DFT results

As measured, BeH2 (Ibam) has a volume of 8.09 Å³/atom (diffraction). At the PET-OMat-S (machine-learned potential) level, beryllium hydride in I$\bar{4}$2d, no. 122 shows a volume per atom of 8 A^3/atom.
At the LDA level, GaAl$_{5}$P$_{3}$As$_{3}$ in Pm, no. 6 shows a calculated largest gap near E$_{F}$ of 1.289 eV and a calculated HOMO-LUMO gap of 1.289 eV.
According to r2SCAN, the (110) surface of Ti5NbCo4 in P4/mmm (4.2 Å film) (remark: doubtful) has a vacuum work function of 4.1 eV.
According to r2SCAN, a neutral vacancy on the H sublattice (V$_{\mathrm{H}}$) (5-fold site) in CsKPdH$_{2}$ in I4mm, no. 107 (pure-element reservoirs, 25-atom supercell) has an E$_{f}$ of 1.5 eV.